Calculated properties

Rb₂Cr₂O₇ (C2/c, monoclinic), +1.5% uniaxial strain along [010]; DFT (LDA); longest Rb bond length in the first coordination shell: 3.037 Å; average transverse strain: -0.200 %
Ga₃AlP₄ (P3m1, trigonal); DFT-PBEsol; lowest q = 0 optical phonon frequency ν_opt (minus sign if imaginary): 60.98 cm^-1
β′-MoO₃ (P2₁/c, monoclinic); DFT (LDA); ΔEf: -2.1 eV/atom; vs observed: MoO3 (orthorhombic MoO3 type, Pnma): formation enthalpy = -180.3 kcal/mol, or -1.955 eV/atom (298 K)
Ba₂HfZrO₆ (Fm-3m, cubic), +1% biaxial strain in the (001) plane; PET-OMat-S (machine-learned potential); V/N: 15 A^3/atom
Cu₂NiTi₃S₈ (R-3m, rhombohedral), +0.8% biaxial strain in the (0001) plane; DFT-PBE; V/N: 18 A^3/atom
MnP-type IrSi (Pnma, orthorhombic); DFT-PBE; electronic density of states near the Fermi level (within about 0.4 eV): 0.387 states/eV per atom
Sn₂SeTe, isolated sheet, +1% biaxial strain in its plane; GLLB-SC (remark: doubtful: the k-points may have missed a band edge, or a crossing of bands); harmonic mean of the directional hole effective masses: 0.112 m₀
DyFe₂Si₂ (I4/mmm, tetragonal); DFT-PBEsol; V/N: 14 A^3/atom
In₆GeS (P-6m2, hexagonal), at 2 GPa; DFT (LDA); electronic density of states near the Fermi level (within about 0.2 eV): 0.378 states/eV per atom
rhombohedral Sb (R-3m, rhombohedral); WC; lowest q = 0 optical phonon frequency ν_opt (minus sign if imaginary): 92.02 cm^-1
1T-VS2 (P-3m1), on the lattice of CrS2; DFT (LDA); average electron speed at the Fermi level: 2.164 10⁵ m/s; max. atomic spin moment ms: 0.705 μ_B
RuCrCN (P6₃mc, hexagonal); MACE-MPA-0 (machine-learned potential); ΔEf: 0.0 eV/atom
InCu₃O₂ (Cmme, orthorhombic); DFT-r2SCAN; cell parameter a: 5.882 Å; unit cell dimension b: 6.376 Å; lattice parameter c: 9.665 Å; density ρ: 6.184 g cm⁻³; average nearest-neighbor distance: 1.910 Å
Ba₂LaTi₃O₉ (P-3m1, trigonal); PET-OMat-S (machine-learned potential); bulk modulus B0: 169 GPa
GeOSe (P2₁3, cubic), on the lattice of ZrOSe; DFT-PBEsol; average nearest-neighbor distance: 2.208 Å; Ge-site bond length averaged over the 3 nearest neighbours: 2.086 Å
InGaAlSb₃ (P3m1, trigonal); DFT-PBE (remark: without LO-TO splitting); highest optical phonon frequency at Γ: 302 cm^-1
spinel CdCr₂S₄ (Fd-3m, cubic), +0.5% biaxial strain in the (001) plane; DFT-PBE; V/N: 20 A^3/atom; vs observed: unstrained CdCr2S4 (Fd-3m): volume = 19.05 Å³/atom (diffraction)
CaReH₉ (P6₃/mmc, hexagonal); DFT-PBE; bulk modulus B0: 42 GPa
Zr₂VRu₃Si₃ (Amm2, orthorhombic), -2.4% biaxial strain in the (001) plane; MACE-MPA-0 (machine-learned potential); strain energy per atom: 18.23 meV atom⁻¹; average in-plane stress (tensile positive): -8.231 GPa
Cd2Zn3S3Se2 (R3m); MACE-MPA-0 (machine-learned potential); bulk modulus B0: 55 GPa
Ge5C3 (P-43m), +2% uniaxial strain along [001]; GFN1-xTB (tight binding); strain energy per atom: 2.704 meV atom⁻¹; tension-positive uniaxial stress: 2.891 GPa
TaVO5 (Pmn21); DFT-PBE; computed band gap: 1.7 eV
GaAlAs2 (Pmc21); PET-OMat-S (machine-learned potential); V/N: 24 A^3/atom
Zr₂TaNb₂N₅ (Imm2, orthorhombic); SevenNet-l3i5 (machine-learned potential); ΔEf: -1.3 eV/atom
MnZnO₂ (Pmc2₁, orthorhombic), -1% biaxial strain in the (001) plane; rigid-ion Morse (force field); V/N: 13 A^3/atom
Nb₂S₅ (Cmmm, orthorhombic); DFT-r2SCAN; computed band gap: 0.0 eV
K₂OsI₅Br (I4mm, tetragonal); SevenNet-l3i5 (machine-learned potential); lowest q = 0 optical phonon frequency ν_opt (minus sign if imaginary): -27.27 cm^-1
Sn₂GeSi₃N₈ (C2, monoclinic), +0.8% biaxial strain in the (001) plane; PET-OMat-S (machine-learned potential); V/N: 12 A^3/atom
Ni₆BSi₂ (P-62m, hexagonal); rSCAN; electronic density of states near the Fermi level (within about 0.2 eV): 0.420 states/eV per atom
Ni2Cu (P-3m1); DFT-PBEsol; electronic density of states near the Fermi level (within about 0.4 eV): 1.205 states/eV per atom; spin polarization near the Fermi level: -49.15 %; max. atomic spin moment ms: 0.647 μ_B
Sr2ZrTiO6 (I4/m), -0.75% uniaxial strain along [110]; rev-vdW-DF2 (remark: doubtful); me*: 0.74 m₀
V₃MoNi₈ (C2/m, monoclinic), +1.2% shear strain between [001] and [010]; DFT-PBEsol; electronic density of states near the Fermi level (within about 0.4 eV): 0.805 states/eV per atom; strain energy per atom: 0.733 meV atom⁻¹; shear stress σs: 1.762 GPa